Simulation summary

At the PBE0@PBE level, defect chalcopyrite Al2CdTe4 [I-4] shows a calculated direct gap E_g,dir of 3.228 eV.

According to PBE, trigonal GeSb4Te7 ((0001) in-plane biaxial strain of -0.8%) has a calculated direct gap E_g,dir of 0.182 eV.

According to r²SCAN, ordered Sn0.1Si0.4Ge0.5 [I-4m2] has a calculated direct gap E_g,dir of 0.447 eV.

At the PBE level, cubic perovskite ZnKF3 (-2% uniaxial strain parallel to [001]) shows a calculated direct gap E_g,dir of 5.698 eV.

At the GW (G0W0 from PBE) level, tetragonal PbTiO3 [P4mm] shows a calculated direct gap E_g,dir of 4.002 eV.

At the HSE06 level, ordered W0.5Mo0.5S2 [P-6m2] ((0001) in-plane biaxial strain of -1%) shows a calculated direct gap E_g,dir of 2.286 eV. Experimentally, unstrained W0.5Mo0.5S2 (alloy, 2H, P63/mmc) has a smallest direct gap of 1.94 eV (80 K, reflectance spectroscopy).

At the GW (G0W0 from PBE) level, SnGeSeS3 [P1] shows a calculated direct gap E_g,dir of 2.879 eV.

According to GFN1-xTB (tight binding), MoSSe [P-3m1] (remark: doubtful: it relaxed to a cell whose proportions differ from the given one's by over 8%) has a calculated direct gap E_g,dir of 1.258 eV.

According to PBE+D3, Na4B2O5 [C2/c] (+2% biaxial strain in the (100) plane) has a calculated direct gap E_g,dir of 3.581 eV.

At the HSE06@PBE level, SnO2 [P6322] shows a calculated direct gap E_g,dir of 3.633 eV. Experimentally, SnO2 (P42/mnm) has a band gap of 3.6 eV (n-type).

According to WC, ZrSrO3 [Imma] has a calculated direct gap E_g,dir of 3.668 eV.

At the HSE06@PBE level, ordered In0.5Al0.5N [Cm] ((001) in-plane biaxial strain of -0.8%) shows a calculated direct gap E_g,dir of 2.247 eV. As measured, In0.5Al0.5N (alloy, wurtzite, P63mc) has an optical gap of 2.56 eV (film, sputtered on sapphire, degenerate n-type 10^20-10^21 cm-3, Burstein-Moss shifted).

At the HSE06 level, C3Si [P-4m2] shows a calculated direct gap E_g,dir of 2.822 eV.

According to GLLB-SC, W2Li2O7 [P-1] ((001) in-plane biaxial strain of +1%) has a calculated direct gap E_g,dir of 5.783 eV. Experimentally, unstrained W2Li2O7 (P-1) has an optical gap of 4.03 eV (powder, absorption onset in UV-Vis diffuse reflectance).

At the LDA level, wurtzite SnC [P63mc] shows a calculated direct gap E_g,dir of 0.858 eV.

According to HSE06@PBE, PbMgO2 [P4mm] has a calculated direct gap E_g,dir of 2.665 eV.

At the LDA level, 2H-GaP shows a calculated direct gap E_g,dir of 1.286 eV. Experimentally, GaP (P63mc) has a band gap of 2.19 eV (nanostructure, film, 10 K, photoluminescence excitation).

According to PBE0@PBE, MoWS2Se2 [Pm] ((001) in-plane biaxial strain of +1.5%) has a calculated direct gap E_g,dir of 2.465 eV. Measurements on MoWS2Se2 (alloy, P63/mmc) find an optical gap of 1.74 eV (nanostructure, UV-Vis absorbance).

According to HSE06@PBE, Zr2LaKO6 [Fm-3m] has a calculated direct gap E_g,dir of 4.672 eV.

According to LDA, HfAl2MgO6 [P4/mmm] has a calculated direct gap E_g,dir of 2.956 eV.

According to r2SCANh, ordered Hf0.5Ti0.5O2 [Pmmm] has a calculated direct gap E_g,dir of 3.138 eV.

At the PBEsol+D3 level, ordered GaAs0.2Sb0.8 [I-4] (remark: doubtful: the gap is so narrow that the bands may be crossed or inverted) shows a calculated direct gap E_g,dir of 0.074 eV. As measured, GaAs0.2Sb0.8 (alloy, F-43m) has a band gap of 0.68 eV (polycrystal, 300 K, optical).

At the GW (G0W0 from PBE) level, h-BN [P63/mmc] (+3% biaxial strain in the (0001) plane) shows a calculated direct gap E_g,dir of 4.790 eV. In the lab, BN (hexagonal (h-BN), P63/mmc) shows a smallest direct gap of 6.4 eV (film, 300 K, photocurrent spectroscopy).

At the r²SCAN level, ordered Hf0.5Zr0.5O2 [P-4m2] (under biaxial strain of +1% in the (110) plane, other dimensions fixed) shows a calculated direct gap E_g,dir of 4.809 eV.